When Lu3YO6 (No. 146) is calculated with HSE06, the volume is 14 Å^3/atom.
When In7Se2S7 (P-3m1) is calculated with r2SCAN+rVV10, the magnetic moment is 0.0 Bohr magnetons per atom.
We ran an optimally tuned hybrid (PBE-based) on ScTaO4 (P-421m) and found that its tuned short-range Fock exchange fraction α is 25.8 % and its second central moment of the Wannier function used in the tuning procedure is 1.13 Å².
When monazite-type strontium chromate is calculated with r²SCAN, the bulk modulus B is 61 GPa.
When SmAcBe2O5 (C2) is calculated with r²SCAN (remark: 4f moments left out), the magnetic moment is 0.0 Bohr magnetons per atom.
We ran HSE06 on Cu4CdZnSn2S8 (No. 111) and found that its calculated fundamental gap including spin–orbit effects is 1.13 eV.
We ran r2SCAN+rVV10 on Nb5AlSb2 (No. 140) and found that its G is 97 GPa and its modulus of elasticity is 246 GPa.
When Sc2PSe (No. 123) is calculated with r²SCAN, the magnetic moment is 0.0 Bohr magnetons per atom.
When CoAl(BO3)2 (No. 13) is calculated with r2SCAN+U, the volumetric mass density is 4.29 g/cm^3 and the signed distance to the hull of all other phases (positive above) is 29 meV/atom.
We ran r2SCAN+rVV10 on CdAl2SiN4 (No. 36) and found that its formation energy from the elements is -1.1 eV per atom.
We ran HSE06 on titanium dioxide (TiO2) (No. 60) and found that its ε(0) is 273. As measured, TiO2 (phase not stated) has a static permittivity of 100 (typical value).
We ran r2SCAN+rVV10 on TlYTe2 (No. 166) and found that its volume is 34 Å^3/atom.
When HfTeS (No. 10) is calculated with r2SCAN+rVV10, the volumetric mass density is 6.94 g/cm^3, the signed distance to the hull of all other phases (positive above) is 8 meV/atom, the E_coh per atom is 5.48 eV per atom and the density of states at the Fermi energy is 0.06 per eV per atom.
We ran r²SCAN on BaCa2Te3 (No. 164) and found that its volumetric mass density is 4.60 g/cm^3, its signed distance to the hull of all other phases (positive above) is 26 meV/atom and its E_coh per atom is 4.13 eV per atom.
When potassium superoxide (KO2) (No. 15) is calculated with HSE06+D3, the volume is 17 Å^3/atom. In experiments on KO2 (I4/mmm), the volume is 18.16 Å³/atom (diffraction).
When metaboric acid (HBO2) (No. 9) is calculated with r²SCAN, the volume is 7 Å^3/atom. Experiment gives HBO2 (P21/c) a volume of 8.87 Å³/atom (diffraction).
We ran HSE06 on InGaN2 (No. 33) and found that its calculated direct band gap is 1.72 eV. As measured, In0.5Ga0.5N (alloy, wurtzite, P63mc) has a band gap of 1.75 eV (film, 295 K, optical absorption).
We ran r2SCAN+U on Na6Fe3(PO4)4 (No. 2) and found that its bulk modulus B is 74 GPa.
When Na9RhSi6O18 (No. 161) is calculated with r2SCAN+rVV10, the bulk modulus B is 101 GPa.
When LiTiO2 (Fd-3m) is calculated with r2SCAN, harmonic, the r2SCAN frequency of the highest-lying Γ phonon before the LO-TO correction is 607 cm-1, the wavenumber of the largest imaginary mode at the r²SCAN level (written as negative, 0 if absent) is -177 cm-1, the lowest zone-center optical phonon frequency from r2SCAN (imaginary modes shown as negative) is 59 cm-1, the r²SCAN maximum phonon frequency ω_max is 647 cm-1 and the lowest cell-doubling phonon frequency (r2SCAN, negative if imaginary) is -177 cm-1.
When In2GaAlSiTe4 (No. 164) is calculated with r2SCAN's bands fitted to HSE06's (with spin-orbit coupling), the bandgap of the input band structure (HSE06 with SOC) is 1.00 eV.
We ran Meep, on r2SCAN on DyScHg2 (No. 225) and found that its dense-line contrast of the mask is 93.2 % and its best focus (BF) difference between two pitches on the photomask is 14.0 nm.
When spinel zinc cobaltite (temperature: 300) is calculated with Boltzmann equation in r2SCAN+U, the isotropically averaged lattice contribution to the thermal conductivity at room temperature (DFT+U, r2SCAN functional) is 61.5 W/mK, the minimum over directions of the lattice thermal conductivity κl at room temperature from Boltzmann transport using r2SCAN with a Hubbard U correction is 61.52 W/mK, the ratio of κph along the most conductive direction to that along the least conductive (300 K, Boltzmann equation, r²SCAN+U) is 1.00, the mean fractional linewidth ⟨Γ/ω⟩ at room temperature from the r2SCAN+U phonon Boltzmann equation is 0.31 % and the κC/(κP + κC) at room temperature (r2SCAN+U phonon BTE) is 1.14 %.
We ran r²SCAN on Hf4TiSn3O16 (No. 3) and found that its G is 86 GPa and its modulus of elasticity is 224 GPa.